{"formula": "Mo5Ge3", "sg": "I4/mcm", "case": "-0.75% uniaxial strain along [001]", "xc": "HISS", "computed bandgap energy [eV]": 0.00, "experimental value": "unstrained Mo5Ge3 (I4/mcm): band gap = 0 eV (metallic, no gap)"}
{"formula": "ordered Cs0.5K0.5Te0.5Se0.5", "sg": "P3m1", "case": "+2.4% uniaxial strain along [11-20]", "xc": "PBEsol0", "computed direct gap E_g,dir [eV]": 2.376}
{"formula": "Ba4Al6O12S", "sg": "I-43m", "xc": "PBEsol", "bulk modulus B_0 [GPa]": 85}
{"formula": "USb2 (uranium diantimonide)", "sg": "P4/nmm", "xc": "PBEsol", "elastic stiffness c33 [GPa]": 138.2, "elastic stiffness c44 [GPa]": 33.31, "largest local magnetic moment (spin contribution) [μB]": 1.763, "polycrystalline Poisson's ratio ν (Hill average)": 0.310, "experimental value": "ordered moment = 1.88 μB (for U)"}
{"formula": "Cd3In", "sg": "Pm-3m", "case": "+2.4% biaxial strain in the (001) plane", "xc": "PBEsol", "remark": "doubtful", "E_strained − E_unstrained [meV atom⁻¹]": 5.487}
{"formula": "FeCo3Si2", "sg": "C2/m", "case": "at 10 GPa", "xc": "PBEsol+DMFT", "highest long-lived on-site d-electron moment in the paramagnetic (PM) phase [μB]": 2.062, "max. d-shell μ_inst [μB]": 2.398}
{"formula": "HfZrRuCo", "sg": "F-43m", "xc": "r²SCAN", "magnetic moment per atom [Bohr magnetons per atom]": 0.27}
{"formula": "InPd4BiSb2", "sg": "P1", "xc": "LDA", "computed bandgap energy [eV]": 0.00}
{"formula": "ZnRhCl6", "sg": "R-3", "xc": "PBEsol", "cell volume per atom [Å³/atom]": 20.1}
{"formula": "Pb3HgS4", "sg": "P-43m", "xc": "r²SCAN", "cell volume per atom [Å³/atom]": 33.3}
{"formula": "ordered Hf0.25Zr0.25Ti0.5Te2", "sg": "P2/m", "case": "-0.75% uniaxial strain along [100]", "xc": "HSE06+D3(BJ)", "DOS within ~0.4 eV of E_F [states/eV per atom]": 0.249}
{"formula": "Nb2Cr3Mo4", "sg": "P-3m1", "xc": "r²SCAN", "cell volume per atom [Å³/atom]": 14.7}